First-principles data

With SCAN, we obtain for hexagonal Ca1 O3 Pt1 in P6_3/mmc, #194 a theoretical band gap of 1.97 eV.
Calculations on trigonal S1 Ta1 Te3 Ti1 in P3m1, #156 (keeping the ZrTaSTe3 lattice) with r²SCAN+D3(BJ) yield a theoretical band gap of 0.00 eV.
With DFT (r2SCAN), we obtain for Ba2Li6In in P-3m1 a theoretical band gap of 0.00 eV.
With DFT (PBEsol), we obtain for HfGe in Pnma (on the lattice of HfSi) a theoretical band gap of 0.00 eV. In experiments on unstrained HfGe (Pnma), the band gap is 0 eV (metallic, no gap).
Calculations on rhombohedral Al3 Hg2 Rh1 in R-3m, #166 (at a pressure of 10 GPa) with HSEsol yield a theoretical band gap of 0.00 eV.
With revM11, we obtain for rhombohedral O6 Sc1 Y3 in R3, #146 (uniaxial strain ∥ [0001]: -1.6%) a theoretical band gap of 11.48 eV.
Calculations on orthorhombic Ga1 O3 Sc1 in Cmcm, #63 with hybrid DFT (HSE06) yield a theoretical band gap of 5.05 eV.
With hybrid DFT (HSE06), we obtain for orthorhombic Pb2 Se1 Sn2 Te3 in Cmmm, #65 (at a pressure of 3 GPa) a theoretical band gap of 0.00 eV.
With DFT (r2SCAN), we obtain for Pb2LaNbO6 in C2/m a theoretical band gap of 2.38 eV.
Calculations on MgCd2SnO4 in Imm2 (at 5 GPa) with DFT (PBEsol) yield a theoretical band gap of 0.00 eV.
Calculations on Ba3Sr3Pb2SbGe3 in C2 with HSE12s yield a theoretical band gap of 0.00 eV.
With DFT (LDA), we obtain for triclinic C6H6N4O2 in P-1, #2 (+1.5% (001) biaxial strain) a theoretical band gap of 2.32 eV.
Calculations on monoclinic C4H8N2O4 in C2/m, #12 (under +2.4% shear between [100] and [010]) with HSE06+D3 yield a theoretical band gap of 4.43 eV.
With DFT (PBEsol), we obtain for BaAgSbO4 in P-42c a theoretical band gap of 1.30 eV.
With PBE0, we obtain for Ba2AlGeP in P21/m a theoretical band gap of 1.31 eV.
With GW (G0W0 from r²SCAN), we obtain for monoclinic Ge5 Se3 Sn2 Te4 in Cm, #8 (+3% (100) biaxial strain) a theoretical band gap of 0.26 eV.
Calculations on orthorhombic bismuth tungsten oxide in Aea2, #41 ((001) biaxial strain, ε∥ = -4.5%, ε⊥ = 0) with r²SCANh yield a theoretical band gap of 2.95 eV.
Calculations on Ru6Zn5P in Immm with DFT (r2SCAN) yield a theoretical band gap of 0.00 eV.
With DFT (PBEsol), we obtain for rosiaite-type lead metaantimonate a theoretical band gap of 1.90 eV. In experiments on PbSb2O6 (P-31m), the band gap is 3.54 eV (powder, UV-vis diffuse reflectance).
With B1WC, we obtain for SnCl2F in I4/mmm (on the lattice of PbCl2F) a theoretical band gap of 2.70 eV.
Calculations on monoclinic As4 Cl4 S2 Se1 Te1 in Cm, #8 with M06-SX yield a theoretical band gap of 1.93 eV.
Calculations on willemite-II trisilicon tetranitride (+0.5% (001) biaxial strain) with PBE0@PBE yield a theoretical band gap of 6.18 eV. Measurements on unstrained Si3N4 (amorphous) find a band gap of 5.0 eV (stoichiometric).
Calculations on BiAs5Se6Te3 in P3m1 (on the lattice of BiSb5Se6Te3) with HSE06+D3 yield a theoretical band gap of 0.49 eV.
Calculations on rhombohedral C1 O1 Te1 in R3m, #160 with DD-RSH-CAM yield a theoretical band gap of 5.09 eV.
With GW (G0W0 from r²SCAN), we obtain for HfTi7O16 in P1 a theoretical band gap of 3.88 eV.
Calculations on C2H4N4 in P21/c with N12 yield a theoretical band gap of 5.07 eV.
Calculations on YNiGe2 in Cmcm with PBEsol+DMFT yield a theoretical band gap of 0.00 eV.
With DFT (PBEsol), we obtain for trigonal B2 Ba1 Be2 Cd1 F2 O6 in P-3, #147 (keeping the BaBe2ZnB2O6F2 lattice) a theoretical band gap of 4.75 eV.
Calculations on hexagonal H1 I2 Lu1 in P6_3/mmc, #194 (uniaxial strain ∥ [11-20]: +0.8%) with HSE06+D3 yield a theoretical band gap of 3.76 eV.
Calculations on orthorhombic P1 Rh3 Sr4 in Pmm2, #25 with hybrid DFT (HSE06) yield a theoretical band gap of 0.00 eV.
Calculations on monoclinic As3 P1 Ru2 in Pm, #6 (+1.2% (001) biaxial strain) with hybrid DFT (HSE06) yield a theoretical band gap of 0.84 eV.
Calculations on tetragonal Hg1 Pb3 Te4 in P4/mmm, #123 (at a pressure of 8 GPa) with rMS-RPBEl yield a theoretical band gap of 0.00 eV.